{"compound": "TaGe₂", "space_group": "#139", "method": "HISS+SOC", "remark": "without LO-TO splitting", "highest Γ-point phonon frequency [cm⁻¹]": 235}
{"compound": "MgCa2F6", "space_group": "P-31m", "system": "+1.5% uniaxial strain along [0001]", "method": "r²SCAN", "remark": "without LO-TO splitting", "highest Γ-point phonon frequency [cm⁻¹]": 436}
{"compound": "NaLiAgSb", "space_group": "#216", "method": "GGA-PBEsol", "remark": "without LO-TO splitting", "highest Γ-point phonon frequency [cm⁻¹]": 267}
{"compound": "white tin (Sn)", "system": "(100) in-plane biaxial strain of +1.6%", "method": "GGA-PBEsol", "remark": "without LO-TO splitting", "highest Γ-point phonon frequency [cm⁻¹]": 138, "observed": "unstrained Sn (β-Sn, I41/amd): highest zone-centre phonon = 132.5 cm⁻¹ (Γ5 mode, neutron scattering)"}
{"compound": "NaCaAt3", "space_group": "P63/mmc", "method": "PET-MAD-S 1.6 (machine-learned potential)", "remark": "without LO-TO splitting", "highest Γ-point phonon frequency [cm⁻¹]": 217}
{"compound": "CsInCl2", "space_group": "C2/c", "method": "r²SCAN", "remark": "without LO-TO splitting", "highest Γ-point phonon frequency [cm⁻¹]": 163}
{"compound": "In₄GaP₄Sb", "space_group": "#44", "system": "at 1.5 GPa", "method": "HSE", "remark": "without LO-TO splitting", "highest Γ-point phonon frequency [cm⁻¹]": 347}
{"compound": "VCu₃", "space_group": "#221", "system": "at the lattice parameters of VIr₃", "method": "HISS", "remark": "without LO-TO splitting", "highest Γ-point phonon frequency [cm⁻¹]": 248}
{"compound": "L11 PtPd", "space_group": "R-3m", "method": "LDA", "remark": "without LO-TO splitting", "highest Γ-point phonon frequency [cm⁻¹]": 227}
{"compound": "VGaFe₂", "space_group": "#123", "system": "at the lattice parameters of VGaRu₂", "method": "GGA-PBEsol", "remark": "doubtful; without LO-TO splitting", "highest Γ-point phonon frequency [cm⁻¹]": 240}
{"compound": "Al₃BN₄", "space_group": "#215", "method": "GGA-PBEsol", "remark": "without LO-TO splitting", "highest Γ-point phonon frequency [cm⁻¹]": 758}
{"compound": "InHBrI", "space_group": "#160", "method": "r2SCAN+D3(BJ)", "remark": "doubtful: it relaxed to a cell whose proportions differ from the given one's by over 8%; without LO-TO splitting", "highest Γ-point phonon frequency [cm⁻¹]": 905}
{"compound": "Ga3B2Bi5", "space_group": "I-4m2", "method": "GGA-PBEsol", "remark": "without LO-TO splitting", "highest Γ-point phonon frequency [cm⁻¹]": 457}
{"compound": "TiSiC₂", "space_group": "#156", "system": "at 3 GPa", "method": "r²SCAN", "remark": "without LO-TO splitting", "highest Γ-point phonon frequency [cm⁻¹]": 760}
{"compound": "AgCd2BO4", "space_group": "I-42m", "method": "r²SCAN", "remark": "without LO-TO splitting", "highest Γ-point phonon frequency [cm⁻¹]": 830}
{"compound": "AgCu₂AsTe₄", "space_group": "#121", "method": "GGA-PBEsol", "remark": "without LO-TO splitting", "highest Γ-point phonon frequency [cm⁻¹]": 193}
{"compound": "Na₂LiRhH₆", "space_group": "#164", "system": "(0001) in-plane biaxial strain of +1.6%", "method": "AM05", "remark": "without LO-TO splitting", "highest Γ-point phonon frequency [cm⁻¹]": 1895}
{"compound": "AlVO₄", "space_group": "#216", "method": "r²SCAN", "remark": "without LO-TO splitting", "highest Γ-point phonon frequency [cm⁻¹]": 1055}
{"compound": "TiTaRe₂Mo₄", "space_group": "#166", "method": "PET-MAD-S 1.6 (machine-learned potential)", "remark": "without LO-TO splitting", "highest Γ-point phonon frequency [cm⁻¹]": 263}
{"compound": "delafossite CuInO₂", "system": "-0.5% [0001] uniaxial strain", "method": "r²SCAN", "remark": "without LO-TO splitting", "highest Γ-point phonon frequency [cm⁻¹]": 675, "observed": "unstrained CuInO2 (3-layer polytype, R-3m): highest zone-centre phonon = 678 cm⁻¹ (powder, Raman)"}
{"compound": "PtNi2Cu3", "space_group": "P-6m2", "method": "r²SCAN", "remark": "without LO-TO splitting", "highest Γ-point phonon frequency [cm⁻¹]": 280}
{"compound": "Mn₂RhB₂", "space_group": "#65", "system": "+1.5% shear deformation between [010] and [001]", "method": "GGA-PBEsol", "remark": "without LO-TO splitting", "highest Γ-point phonon frequency [cm⁻¹]": 784}
{"compound": "Pd2PtAu", "space_group": "P4/mmm", "method": "N12", "remark": "without LO-TO splitting", "highest Γ-point phonon frequency [cm⁻¹]": 195}
{"compound": "Cs2ThSnS4", "space_group": "P2/m", "method": "HSE", "remark": "without LO-TO splitting", "highest Γ-point phonon frequency [cm⁻¹]": 289}